With AM05, we obtain for tetragonal LaPdSr3 (No. 107) a cell volume per atom of 43 Å³ per atom.
Calculations on orthorhombic Fe3Ni (No. 65) with DFT-r2SCAN yield a cell volume per atom of 11 Å³ per atom.
With DFT-PBEsol, we obtain for cubic Br6Cs2KV (No. 225) (nonmagnetic calculation) a cell volume per atom of 34 Å³ per atom.
With DFT (LDA), we obtain for monoclinic AlCuNi2 (No. 10) a cell volume per atom of 11 Å³ per atom.
With DFT-PBEsol, we obtain for tetragonal Al2Co3Nb (No. 123) a cell volume per atom of 12 Å³ per atom.
With DFT-HSE06, we obtain for La5SeP4 (R-3m) a cell volume per atom of 28 Å³ per atom.
Calculations on PdTe2Br6 (P-1) with HSE06+D3 (remark: doubtful: it relaxed to a cell whose proportions differ from the given one's by over 8%) yield a cell volume per atom of 36 Å³ per atom.
With DFT-HSE06, we obtain for NaCaPbNbO6 (F-43m) a cell volume per atom of 13 Å³ per atom.
With HSE06+D3(BJ), we obtain for C3H6Cl6Si3 (P-1) (at 0.5 GPa) a cell volume per atom of 16 Å³ per atom. In the lab, C3H6Cl6Si3 (P-1) at ambient pressure shows a volume of 17.37 Å³/atom (293 K, diffraction).
Calculations on CsCl-type BiLa with DFT-r2SCAN yield a cell volume per atom of 33 Å³ per atom.
Calculations on cubic CoCr3 (No. 223) with PET-OMat-S (machine-learned potential) yield a cell volume per atom of 11 Å³ per atom.
With DFT-r2SCAN, we obtain for tetragonal MoO5Sr2 (No. 107) a cell volume per atom of 16 Å³ per atom.
With Stillinger-Weber (force field), we obtain for cubic CdS (No. 216) a cell volume per atom of 25 Å³ per atom. As measured, it has a volume of 24.81 Å³/atom (diffraction).
With PET-MAD-S 1.6 (machine-learned potential), we obtain for monoclinic CKN5O2 (No. 9) (biaxially strained by -0.5% in the (001) plane) a cell volume per atom of 14 Å³ per atom.
Calculations on hexagonal Se2V (No. 186) with vdW-DF2 yield a cell volume per atom of 23 Å³ per atom.
Calculations on hexagonal Br3CsMn (No. 194) (biaxially strained by +1% in the (0001) plane) with PBEsol+U (remark: not the ground state) yield a cell volume per atom of 33 Å³ per atom. Experiment gives unstrained Br3CsMn (P63/mmc) a volume of 32.76 Å³/atom (diffraction).
Calculations on tetragonal ClNU (No. 129) with DFT-PBEsol yield a cell volume per atom of 17 Å³ per atom. When it is measured, the volume is 17.97 Å³/atom (diffraction).
Calculations on tetragonal Pd3V2 (No. 139) with DFT-PBEsol yield a cell volume per atom of 14 Å³ per atom.
With DFT-r2SCAN, we obtain for monoclinic Ag4Co2Ni5 (No. 8) a cell volume per atom of 13 Å³ per atom.
With rev-vdW-DF2, we obtain for monoclinic Se2TeTi (No. 6) (uniaxially strained by +2.4% along [100]) a cell volume per atom of 23 Å³ per atom.
With DFT-r2SCAN, we obtain for tetragonal Ag12FeIn3 (No. 123) a cell volume per atom of 18 Å³ per atom.
With PET-OMat-S (machine-learned potential), we obtain for orthorhombic Hf2O8TiV (No. 25) (uniaxially strained by +0.8% along [010]) a cell volume per atom of 13 Å³ per atom.
With DFT-r2SCAN, we obtain for ZrAu3 (Pmmn) (-3% biaxial strain in the (010) plane) a cell volume per atom of 18 Å³ per atom.
Calculations on hexagonal C2Hf3Sb (No. 194) (biaxially strained by +1.5% in the (0001) plane) with BEEF-vdW yield a cell volume per atom of 16 Å³ per atom.